Calculated properties

| Crystal | Symmetry | Case | Theory | Remark | Result | experimental value |
|---|---|---|---|---|---|---|
| W2NbAl5 | I4/mmm, tetragonal | lattice parameters set to Ti2NbAl5 values | DFT-r2SCAN | - | compression modulus 152 GPa | - |
| C7H6N4S3 | P-1, triclinic | - | r²SCAN+D3(BJ) | doubtful: the cell isn't fully relaxed | volume per atom 11.8 Å³ per atom | volume 12.04 Å³/atom (100 K, diffraction) |
| TaFe3 | Fm-3m | - | PET-OMat-S (machine-learned potential) | - | GH 68.58 GPa; Young's modulus (Voigt–Reuss–Hill average) 182.1 GPa; highest zone-center phonon frequency of the computed cell 255.2 cm^-1; Poisson's ratio (Voigt–Reuss–Hill average) 0.328; vL (polycrystal) 4.889 km/s; polycrystalline shear wave velocity 2.474 km/s | - |
| Mn2Fe3Al3 | Pmmm, orthorhombic | - | MACE-MPA-0 (machine-learned potential) | doubtful: it relaxed to a cell whose proportions differ from the given one's by over 8% | lowest optical phonon frequency at Γ (imaginary shown as negative) 111.5 cm^-1 | - |
| Co2Ni2IrAl5 | P2/m, monoclinic | - | DFT-PBEsol | - | volume per atom 11.9 Å³ per atom | - |
| Pd2PtHg2O8 | C2/m, monoclinic | - | DFT-r2SCAN | - | conduction-band effective mass 1.12 m_e | - |
| C2I4O2Pt2 | C2/c | - | sX-LDA | - | computed energy gap 2.10 eV | - |
| ScFeC2 | Amm2, orthorhombic | - | PBEsol+DMFT | - | largest screened d-shell local moment in the paramagnetic phase 0.498 Bohr magnetons; max. d-shell μ_inst 1.784 Bohr magnetons; quasiparticle mass enhancement factor m*/mb 1.509 | - |